Computed values

Crystal  Space group  System  Theory  Remark  Result  lab value
PbTe  P63/mmc  -  SevenNet-l3i5 (machine-learned potential)  -  bulk modulus K 38 GPa  PbTe (Fm-3m): bulk modulus 39.8 GPa
La2YLuO6  R3, No. 146  neutral Y antisite on the La site (site 1 of 2), 30-atom cell, from the pure elements  hybrid DFT (HSE06)  doubtful: it includes the strain energy of another functional's geometry  E_form -0.4 eV  -
Cu4ZnAl  C2/m, No. 12  (010) surface, 5.2 Å film  DFT (r2SCAN)  -  surface energy γ 1.7 J m⁻²  -
Cs2SiH6  P-3m1, No. 164  (11-20) surface, 5.7 Å film  hybrid DFT (HSE06)  -  height difference between the highest and lowest nuclei in the film 4.544 Å; minimum interatomic distance 1.556 Å  -
rutile TiO2  -  O-site Br, 12.5% Br  PBEsol+SOC  doubtful: the moment doesn't fit the electron count, so bands are partly filled on this k-mesh  net μ_spin per cell 0.568 Bohr magnetons; max. atomic spin moment m_s 0.213 Bohr magnetons; largest magnitude of the atomic orbital moment μ_L 0.006 Bohr magnetons  -
AuCu3-type UAl3  -  (111) surface, 9.7 Å film  LDA (VWN)  not the ground state; doubtful: it includes the strain energy of another functional's geometry  surface energy γ 1.7 J m⁻²  -
BaBiBO4  C2/m  neutral Bi vacancy, 42-atom cell  TASK  -  net μ_spin per cell 1.001 Bohr magnetons; max. atomic spin moment m_s 0.373 Bohr magnetons  -
Sn6GaBi  P4/mmm  -  PBEsol+D3  -  computed bandgap energy 0.0 eV  -
SbSe2  C2/m  sheet, 4 layers  LDA+SOC  -  electron affinity χ 4.4 eV  -
TiNb3C3  R3m  -  rev-vdW-DF2  -  density of states within about 0.2 eV of the Fermi energy 0.524 states/eV per atom  -
Zr2VFe3  P63/mmc, No. 194  (10-10) surface, 8.7 Å film  DFT (r2SCAN)  doubtful  work function 3.6 eV  -
CoPt  -  (10-10) film, about 9 Å thick, with Al for the outermost Pt  hybrid DFT (HSE06)  -  net magnetic moment μ 1.1 μB/atom  -
Ba8Pd3P  R-3m  neutral P-on-Pd antisite, 24-atom cell, from the pure elements  MACE-MPA-0 (machine-learned potential)  -  E_form -1.1 eV  -
Pd8In2Bi  Cmmm, No. 65  In-site Sn, 1 in 6  DFT-PBEsol  -  density of states within about 0.4 eV of the Fermi energy 0.437 states/eV per atom  -
Hf3Zr2TaN6  P3m1, No. 156  neutral Hf antisite on the Zr site (site 2 of 2), 48-atom cell  DFT (r2SCAN)  -  mean radial shift ⟨Δr⟩ of the defect's first neighbours (negative if inward) -0.021 Å; largest atomic shift in the host crystal 0.021 Å  -
LiIO3  P3  Co substituting for Li, 1 in 6  r2SCAN+rVV10  -  computed largest eigenvalue gap in the neighborhood of the Fermi level 2.371 eV; computed E_gap (HOMO-LUMO) 0.390 eV  undoped LiIO3 (P63): band gap 4.43 eV (experimental indirect gap at room temperature)
Hf2Ti4In3  C2/m  (100) surface, 13.8 Å film  HSEsol  -  computed bandgap energy 0.0 eV  -
Hf3AlN  Cmcm  Ca substituting for Hf (14-fold site), 5.56% Ca  hybrid DFT (HSE06)  -  density of states within about 0.4 eV of the Fermi energy 0.382 states/eV per atom  -
Ti3NTe  Cmcm, No. 63  Ti-site W (site 2 of 2), 1 in 18  hybrid DFT (HSE06)  -  density of states within about 0.4 eV of the Fermi energy 0.450 states/eV per atom  -
SrCa3Pt  Pm-3m, No. 221  neutral Sr antisite on the Pt site, 40-atom cell, from the pure elements  PET-MAD-S 1.6 (machine-learned potential)  -  E_form 4.6 eV  -
Lu2NbVO8  C2, No. 5  -  HSE06+BSE  doubtful  E_B of the lowest-lying direct exciton 0.769 eV; index of refraction n at a wavelength of 589 nm accounting for electron-hole attraction 2.323  -
triclinic Sr2MgMoO6  -  O-site S (site 1 of 3), 1 in 24  DFT-PBEsol  -  computed largest eigenvalue gap in the neighborhood of the Fermi level 1.795 eV; computed E_gap (HOMO-LUMO) 1.795 eV  undoped Sr2MgMoO6 (P-1): optical gap 2.7 eV (at room temperature, from the onset of optical absorption)
Ta6Mo5Co  Immm, No. 71  neutral vacancy on the Mo sublattice (site 3 of 3), 24-atom cell  hybrid DFT (HSE06)  -  density of states within about 0.4 eV of the Fermi energy 0.524 states/eV per atom  -
ScPd14Zn  P4/mmm, No. 123  neutral vacancy on the Pd sublattice (site 3 of 5), 32-atom cell, from the pure elements  MS-PBEl  doubtful: it includes the strain energy of another functional's geometry  E_form 1.6 eV  -